Calculated properties

| crystal | space group | case | method | remark | result | measured |
|---|---|---|---|---|---|---|
| TiAu2Zn2 | Cmcm | (001) surface, 6.5 Å film | rev-vdW-DF2 | doubtful: it includes the strain energy of another functional's geometry | E_surf 1.4 J m-2 | - |
| HfCu₃Cs₂F₁₂ | R3̄m | neutral native cesium interstitial, 36-atom host supercell | WC | not the ground state; doubtful | total magnetic moment per cell 0.082 Bohr magnetons; largest single-site spin moment (m_max) 0.037 Bohr magnetons | - |
| Nb₅Se₂ | I4/mmm | - | HSE06+D3(BJ) | - | mean atomic volume 17 Å3/atom | - |
| In₅Se₈ | I4̄m2 | neutral indium antisite on the selenium site (3-fold site), 26-atom host supercell | PBEsol | - | mean density of states in a window of roughly ±0.4 eV centred on EF 0.174 states/eV per atom | - |
| Zr₅CSb₃ | P6₃/mcm | neutral interstitial oxygen, 36-atom supercell, elemental reference states | r²SCAN | - | energy of formation -2.4 eV | - |
| Cu₂SrSe₂ | P3̄m1 | - | r²SCAN | - | formation energy from the elements -1.0 eV atom⁻¹ | - |
| Hf₃Se | Cmcm | (110) surface, film 10.1 angstroms in thickness | vdW-DF-cx | - | work function Φ 3.7 eV | - |
| Mg2SiO4 | Cmc21 | Nb substituting for Mg (4-fold site), 1 in 12 | r2SCAN+rVV10 | - | total magnetic moment per cell 1 Bohr magnetons; largest single-site spin moment (m_max) 0.602 Bohr magnetons | - |
| trigonal ZrLi₂F₆ | - | - | HSE06 | - | lattice parameter along the a axis 4.991 Å; c 4.660 Å; mass density 3.620 g cm⁻³; average nearest-neighbor distance ⟨dNN⟩ 2.021 Å; minimum nearest-neighbour distance 2.019 Å | a = 4.973, c = 4.658 Å (diffraction) |
| Pd₁₀Mn | C2/m | (100) surface, film 13.4 angstroms in thickness | PBEsol | - | net magnetic moment μ 0.5 μB/atom | - |
| Ba2Au2Sn | Immm | (100) surface, 7.1 Å film | LDA | doubtful | mean density of states in a window of roughly ±0.2 eV centred on EF 0.582 states/eV per atom | - |
| Rh₃Ni₃MnTa | Amm2 | - | AM05 | - | calculated bandgap 0.0 eV | - |
| AlIr₂Ta₂Sb | I4̄2d | (110) surface, film 10.7 angstroms in thickness | r2SCAN+D3(BJ)-ATM | - | work function Φ 4.4 eV | - |
| D019 InTi₃ | - | substitutional yttrium impurity at the indium site, 1 out of 6 | r²SCAN | - | substitution energy 2.3 eV | - |
| Cr₂ScTe₄ | C2/m | - | SevenNet-0 (machine-learned potential) | - | lowest zone-center optical phonon frequency (negative if imaginary) 60.46 cm-1 | - |
| NbTiSi₄ | C2/m | (001) surface, film 21.5 angstroms in thickness | SCAN+rVV10 | - | work function Φ 4.5 eV | - |